DFT results

Task: estimate the RPBE result for CoCu [P-3m1] (remark: doubtful: it includes the strain energy of another functional's geometry).
Answer: formation energy 0.07 eV atom⁻¹

Q: What does DFT-r2SCAN give for Cs4SnPb3Br12 [Im-3m]?
A: The formation energy is -1.56 eV atom⁻¹.

Q: What does PET-MAD-S 1.6 (machine-learned potential) give for a 2D sheet of vulcanite (CuTe) (1-layer slab) (remark: doubtful: it includes the strain energy of another functional's geometry)?
A: The formation energy is -0.07 eV atom⁻¹.

Task: estimate the MACE-MPA-0 (machine-learned potential) result for orthorhombic SrCuO₂.
Answer: formation energy -1.86 eV atom⁻¹

Task: estimate the DFT-r2SCAN result for Zn₂SnGeO₆ [#46] (remark: doubtful: it includes the strain energy of another functional's geometry).
Answer: formation energy -1.61 eV atom⁻¹

Task: estimate the PET-OMAD-S+D3(BJ) (machine-learned potential) result for a 2D sheet of CdZnCl₂Br₂ [#8] (1-layer slab).
Answer: formation energy -1.03 eV atom⁻¹

Q: What does PBE+D3 give for a 2D sheet of Bi₂Sb₄Se₂Te₇ [#8] (1-layer slab) (remark: doubtful: it includes the strain energy of another functional's geometry)?
A: The formation energy is -0.12 eV atom⁻¹.

Q: What does PET-OMat-S (machine-learned potential) give for AuCu3Sn4 [C2/m]?
A: The formation energy is -0.07 eV atom⁻¹.

Task: estimate the DFT-PBE result for TiCrN2 [P4/mmm].
Answer: formation energy -1.09 eV atom⁻¹

Q: What does DFT-PBE give for Na₅SrCaP₃ [#119]?
A: The formation energy is -0.55 eV atom⁻¹.

Q: What does DFT-PBEsol give for ZrP₂ [#62]?
A: The formation energy is -1.10 eV atom⁻¹.

Task: estimate the DFT-PBEsol result for YScInN₃ [#44].
Answer: formation energy -1.21 eV atom⁻¹

Q: What does LAK give for MgCdZn₆O₈ [#8] (remark: doubtful: it includes the strain energy of another functional's geometry)?
A: The formation energy is -1.86 eV atom⁻¹.

Task: estimate the LAK result for Bi₃SbSn₄O₁₄ [#166] (remark: doubtful: it includes the strain energy of another functional's geometry).
Answer: formation energy -1.72 eV atom⁻¹

Task: estimate the DFT-PBEsol result for CeNi₂Ge₂ [#139].
Answer: formation energy -0.69 eV atom⁻¹

Experimentally, TiO2 (phase not stated) has a formation enthalpy of -944.7 kJ/mol (298 K).
Task: estimate the DFT-PBE result for TiO2 [Pnma] (remark: doubtful: it includes the strain energy of another functional's geometry).
Answer: formation energy -3.06 eV atom⁻¹

Task: estimate the SevenNet-l3i5 (machine-learned potential) result for Ba2SO5 [C2/m].
Answer: formation energy -2.29 eV atom⁻¹

Task: estimate the DFT-PBEsol result for Na₆AsPS₈ [#81].
Answer: formation energy -0.84 eV atom⁻¹

Q: What does DFT (LDA) give for a 2D sheet of WMoTe₄ [#31] (1-layer slab) (remark: doubtful: it includes the strain energy of another functional's geometry)?
A: The formation energy is -0.15 eV atom⁻¹.

Task: estimate the PET-OMAD-S (machine-learned potential) result for SnGe₂CSi₈ [#5].
Answer: formation energy 0.15 eV atom⁻¹

Task: estimate the DFT-PBEsol result for CoNiSi₄ [#129].
Answer: formation energy -0.54 eV atom⁻¹

Q: What does DFT-PBE give for SnGeW₂O₁₀ [#6]?
A: The formation energy is -1.73 eV atom⁻¹.

In experiments on PdSn4 (Ccce), the formation enthalpy is -135 kJ/mol.
Q: What does PET-OMat-S (machine-learned potential) give for PdSn₄ [#68]?
A: The formation energy is -0.24 eV atom⁻¹.

Task: estimate the PET-OMat-S (machine-learned potential) result for Pd2HgTe3 [P-3m1].
Answer: formation energy -0.34 eV atom⁻¹

Q: What does DFT-PBEsol give for NaLiMg2F6 [Amm2]?
A: The formation energy is -3.24 eV atom⁻¹.

Task: estimate the DFT (LDA) result for InGaAlP₃ [#8] (remark: doubtful: it includes the strain energy of another functional's geometry).
Answer: formation energy -0.40 eV atom⁻¹

Q: What does DFT-PBEsol give for Ba2TiSnO6 [P4/mmm]?
A: The formation energy is -2.76 eV atom⁻¹.

Task: estimate the PET-OMat-S (machine-learned potential) result for NbTa₃Se₈ [#12].
Answer: formation energy -0.61 eV atom⁻¹

Task: estimate the DFT-PBEsol result for Pb2SSe [R-3m].
Answer: formation energy -0.55 eV atom⁻¹

Q: What does DFT-PBEsol give for CaMgRb₂F₆ [#225] (remark: doubtful: it includes the strain energy of another functional's geometry)?
A: The formation energy is -3.39 eV atom⁻¹.

Task: estimate the MACE-MPA-0 (machine-learned potential) result for Cs₂TeSeO₈ [#119] (remark: doubtful: it relaxed to a cell whose proportions differ from the given one's by over 8%).
Answer: formation energy -1.06 eV atom⁻¹

Q: What does LAK give for SnSi5Ge6 [P-4m2] (remark: doubtful: it includes the strain energy of another functional's geometry)?
A: The formation energy is 0.07 eV atom⁻¹.